Formula, Space group, Case, Functional, Remark, Result, experiment
rhombohedral CsBrF6 (cesium hexafluorobromate), R-3m, -, DFT-HSE06, without LO-TO splitting, highest Γ-point phonon frequency 592 1/cm, "CsBrF6 (R-3): highest zone-centre phonon 562 cm⁻¹ (powder, Raman)"
MnGaSi, I4/mmm, -2% biaxial strain in the (001) plane, DFT-r2SCAN, -, V/N 12.9 Å^3/atom, -
tetragonal AlTiMg2, P4/mmm, on the lattice of Mg2TiSn, DFT-PBEsol, -, "density of electronic states g(E) within roughly 0.2 eV on either side of the Fermi level 0.625 states/eV per atom; average electron speed at the Fermi level 3.545 10⁵ m/s; orientationally averaged unscreened plasma frequency 3.614 eV; intraband plasma energy for polarisation parallel to the basal plane 3.796 eV; free-carrier plasma energy in the c direction 3.219 eV; product of resistivity and electron mean free path, averaged over directions 16.80 10⁻¹⁶ Ω m²", -
monoclinic BiRb2SbO4, C2, +1.5% uniaxial strain along [100], r2SCAN+SOC, -, ΔE vs. the undeformed cell 0.484 meV/atom; uniaxial stress (tension positive) 0.489 GPa, -
triclinic GaBrI2, P-1, -, r2SCANh, -, theoretical band gap Eg 3.25 eV, -
trigonal Pb2Mg2SSe3, P3m1, -, DFT-HSE06, -, "crystal density 4.852 g/cc; average nearest-neighbour interatomic distance 2.669 Å; unit-cell edge length a 4.313 Å; c lattice constant 15.55 Å; ⟨dNN⟩ (Pb site, 4-fold coordination) 2.915 Å", -
MgCd3Zn2Se6, P3m1, +1.6% biaxial strain in the (11-20) plane, DD-r2SCANH, -, "theoretical direct gap Eg,dir 2.129 eV", -
monoclinic BaSO3 (barium sulfite), P21/m, -, DFT-r2SCAN, -, lowest optical phonon frequency at Γ (imaginary shown as negative) 77.44 1/cm; direction-averaged lattice contribution to the thermal conductivity at 300 K 2.640 W/(m K); isotropic average of the lattice thermal conductivity tensor at 300 K in the absence of isotopic disorder 2.664 W/(m K), -